Calculated properties

Co2Ir3Al4 [Pmmm, orthorhombic] (with the lattice vectors of Co2Cu3Al4) was studied in PBEsol, where its total magnetic moment per atom equals 0.36 μ_B/atom.
Within r2SCAN, Mo4GaTe4Se4 [F-43m, cubic] (ε_biax = +1.5% in the (001) plane) is found to have a total magnetic moment per atom of 0.08 μ_B/atom.
triiron boride [Pnma, orthorhombic] (under biaxial strain of +2% in the (010) plane, other dimensions fixed) was studied in HISS, where its total magnetic moment per atom equals 1.96 μ_B/atom.
TlUF6 [R-3, rhombohedral] was studied in r2SCAN, where its total magnetic moment per atom equals 0.12 μ_B/atom.
Within r2SCAN+rVV10, La3Co2O7 [I4/mmm, tetragonal] (remark: doubtful) is found to have a total magnetic moment per atom of 0.08 μ_B/atom.
Within HSE06+D3(BJ), Mo2VS4Se2 [P3m1, trigonal] is found to have a total magnetic moment per atom of 0.11 μ_B/atom.
Within r2SCAN, Fe6In2SnPb3 [Imm2, orthorhombic] (at p = 9 GPa) (remark: not the ground state) is found to have a total magnetic moment per atom of 1.11 μ_B/atom.
Within SCAN+rVV10, K4NiO4 [C2/m, monoclinic] is found to have a total magnetic moment per atom of 0.22 μ_B/atom.
Within GAM, TmCuGe [P6_3mc, hexagonal] (under uniaxial strain of +2.4% in the [11-20] direction) is found to have a total magnetic moment per atom of 0.44 μ_B/atom.
Mn4FePd3 [Pmmm, orthorhombic] was studied in PBEsol, where its total magnetic moment per atom equals 2.18 μ_B/atom.
Mn3IrRhSe8 [Cm] (at 1 GPa) was studied in OFR2 (remark: not the ground state), where its total magnetic moment per atom equals 0.85 μ_B/atom.
NpSbSe [P4/nmm, tetragonal] was studied in MVS, where its total magnetic moment per atom equals 0.64 μ_B/atom.
Within PBEsol, FeCo7 [Pmmm] is found to have a total magnetic moment per atom of 1.72 μ_B/atom.
rutile vanadium(IV) oxide (under +1.12% shear between [110] and [001]) was studied in MS-B86bl, where its total magnetic moment per atom equals 0.33 μ_B/atom.
L10 NiFe [P4/mmm, tetragonal] was studied in r2SCAN (remark: not the ground state), where its total magnetic moment per atom equals 0.04 μ_B/atom. In experiments on Fe0.5Ni0.5 (alloy, Fm-3m), the saturation moment per atom is 1.56 μB (single crystal, 300 K, disordered, volume magnetization).
Fe3Sn2 [R-3m, rhombohedral] (ε_biax = -1.5% in the (0001) plane) was studied in r2SCAN, where its total magnetic moment per atom equals 1.35 μ_B/atom. When unstrained Fe3Sn2 (R-3m) is measured, the net moment is 1.18 μB/atom (roughly, at 5 K).
Within AM05, Co3Ni [R-3m, rhombohedral] (ε_biax = -3% in the (0001) plane) is found to have a total magnetic moment per atom of 1.31 μ_B/atom.
Within MS-PBEl, Mn2FeGa3 [P4/mmm, tetragonal] is found to have a total magnetic moment per atom of 0.41 μ_B/atom.
Within PBEsol+SOC, Cr5AlSi4 [P4/mmm, tetragonal] is found to have a total magnetic moment per atom of 0.75 μ_B/atom.
vanadium(II) selenide [P6_3/mmc, hexagonal] (under biaxial strain of +2% in the (0001) plane, other dimensions fixed) was studied in r2SCAN (remark: not the ground state), where its total magnetic moment per atom equals 1.50 μ_B/atom.
Within PBEsol, CoPdNi4 [C2/m, monoclinic] (under uniaxial strain of +1.5% in the [100] direction) is found to have a total magnetic moment per atom of 0.77 μ_B/atom.
Within LDA, bcc elemental iron [Im-3m, cubic] (up-up-down spin configuration) is found to have a total magnetic moment per atom of 0.68 μ_B/atom. Experiment gives Fe (bcc, Im-3m) a saturation moment per atom of 2.2 μB.
Within LDA, MnFe2Al4 [R-3m] is found to have a total magnetic moment per atom of 0.68 μ_B/atom.
Within MS2, wolframite-type nickel(II) molybdate is found to have a total magnetic moment per atom of 0.33 μ_B/atom.
Within HSE06, MnPt2Ni4 [C2/m] is found to have a total magnetic moment per atom of 1.19 μ_B/atom.
HfTa2VO8 [C222] was studied in MS2, where its total magnetic moment per atom equals 0.23 μ_B/atom.
BaRuO4 [I41/a] (on the lattice of CaRuO4) was studied in HSE06, where its total magnetic moment per atom equals 0.33 μ_B/atom.
Within PBEsol, La2Mn2O5 [Pbam, orthorhombic] (with the lattice vectors of La2Cu2O5) is found to have a total magnetic moment per atom of 0.76 μ_B/atom.
cobalt monoxide [F-43m, cubic] (↑↑↓↓) was studied in PBEsol (remark: doubtful), where its total magnetic moment per atom equals 0.00 μ_B/atom.
Na2MnF6 [P-31m, trigonal] (AFM stacking of FM (10-10) layers) was studied in r2SCAN+rVV10, where its total magnetic moment per atom equals 0.00 μ_B/atom.
NdPt2SiGe [I4mm, tetragonal] (under +2.4% shear between [001] and [100]) was studied in MS0, where its total magnetic moment per atom equals 0.65 μ_B/atom.
BaCeCo2O6 [P4/mmm, tetragonal] was studied in PBEsol (remark: doubtful), where its total magnetic moment per atom equals 0.30 μ_B/atom.